cubic magnesium silicide by PBE+D3 => longitudinal sound velocity 7.78 km s⁻¹, transverse acoustic velocity 4.90 km s⁻¹, Θ_D 586 K; vs experimental value: Debye temperature 398 K
pyrochlore ytterbium titanate by r²SCAN0 => calculated smallest valence-to-conduction band separation at the same k-point 5.60 eV
C15 ZrCr2 by vdW-DF2 => single-crystal elastic constant C33 220 GPa, single-crystal elastic constant C44 48.9 GPa, single-crystal elastic constant C66 48.9 GPa
α-MoSi2 (space group I4/mmm) by r²SCAN+D3 => single-crystal elastic constant C33 563 GPa, single-crystal elastic constant C44 222 GPa, single-crystal elastic constant C66 215 GPa; vs experimental value: C33 514.5 GPa, C44 204.2 GPa, C66 193.6 GPa
Eu3Sb4S9 (space group Pnma, No. 62) by B3LYP (remark: it relaxed far from the starting structure) => calculated smallest valence-to-conduction band separation at the same k-point 1.10 eV
cubic KTO by r²SCAN0 (remark: of the electrons alone, at long wavelengths) => optical index n 2.07, birefringence magnitude 0.000; vs experimental value: refractive index 2.24 (cubic, single crystal, at 623 nm)
cubic tantalum monocarbide by optB86b-vdW => K_0 336 GPa; vs experimental value: bulk modulus 330 GPa (298 K, isothermal)
B20 iron germanide by optB88-vdW => calculated bandgap energy 0.00 eV; vs experimental value: band gap 0 eV (a metal, no gap)
Zn3As2 (zinc arsenide) (space group P4_2/nmc, No. 137), geometry optimized with r2SCAN by evGW0 => calculated smallest valence-to-conduction band separation at the same k-point 0.63 eV; vs experimental value: Zn3As2 (I41/acd): band gap 1.0 eV
BaMn2As2 (barium manganese arsenide) (space group I4/mmm, No. 139) by PBE0 (remark: in its own antiferromagnetic order) => magnetic moment per atom 0.00 μB per atom
YRh2 (space group Fd-3m, No. 227) by BLYP => unit-cell parameter a 7.660 angstrom; vs experimental value: a = 7.459 Å (C15 Cu2Mg type)
tetragonal CsPb2Br5 by vdW-DF2, Reuss's bound, as under hydrostatic pressure => K_0 14 GPa; vs experimental value: bulk modulus 11.5 GPa (tetragonal layered, high-pressure diffraction)